CaV₂O₆ (Pbcn) by r2SCAN+rVV10 -> G 58 GPa, modulus of elasticity 149 GPa
TiMo₃N₄ (P-3m1) by DFT (r2SCAN) -> average volume per atom 10 Å³/atom
Ti₄Cr₂AlC₅ (P6₃/mmc) by DFT (r2SCAN) (remark: the magnetic order is undecided) -> max. atomic moment 1.85 Bohr magnetons, magnetisation μ_0M 0.37 T, unsigned degree of spin polarisation at E_F 28 %, energy advantage of parallel spin alignment over the best alternative arrangement 9 meV per magnetic atom
AlMo3O6 (C2/m) by DFT (r2SCAN) -> max. atomic moment 1.06 Bohr magnetons, magnetisation μ_0M 0.00 T, energy advantage of parallel spin alignment over the best alternative arrangement -1 meV per magnetic atom
AsCl₅ (P4/nmm), (210) face by r2SCAN+rVV10 (remark: perhaps lowered by a distortion) -> surface energy γ 0.1 J/m^2
Mg₂ZrAu (Pmc2₁) by DFT (r2SCAN) -> volumetric mass density 6.93 g/cc, energy relative to competing phases 68 meV atom⁻¹, atomization energy per atom 3.48 eV per atom, density of states at the Fermi level 0.56 per eV per atom
LiBaBiIrO6 (Cm) by hybrid DFT (HSE06) (remark: the magnetic order is undecided) -> max. atomic moment 1.07 Bohr magnetons, magnetisation μ_0M 0.00 T, energy advantage of parallel spin alignment over the best alternative arrangement -25 meV per magnetic atom
ScAl2N3 (P3m1) by DFT (r2SCAN) -> volumetric mass density 3.62 g/cc, energy relative to competing phases 44 meV atom⁻¹, atomization energy per atom 6.03 eV per atom, density of states at the Fermi level 0.06 per eV per atom
TaCo₃CuAs₄ (P4/nmm) by r2SCAN+rVV10 -> formation enthalpy 0.0 eV per atom
Y2CrCo3 (R-3m) by DFT (PBEsol) -> formation enthalpy -0.1 eV per atom
Mn(SH)Br (Pmn2₁) by hybrid DFT (HSE06) -> average altermagnetic splitting ⟨ΔE⟩ from HSE06 0.124 eV
Ca₅As₈ (C2/m) by DFT (r2SCAN) -> volumetric mass density 4.01 g/cc, energy relative to competing phases 14 meV atom⁻¹, atomization energy per atom 3.56 eV per atom
TaN (P-62m) by DFT (r2SCAN) -> B_0 327 GPa [measured: bulk modulus 288 GPa (powder, synchrotron X-ray diffraction in a diamond anvil cell)]
Li₃Sc₅W₁₂Si₁₆ (P1) by DFT (PBEsol) -> G 104 GPa, modulus of elasticity 262 GPa
C₃₀H₁₀O₂N₁₀S₁₂ (P-1), (01-1) face by r2SCAN+rVV10 -> surface energy γ 0.2 J/m^2
Al₂WO₆ (P-31m) by DFT (r2SCAN) -> average volume per atom 9 Å³/atom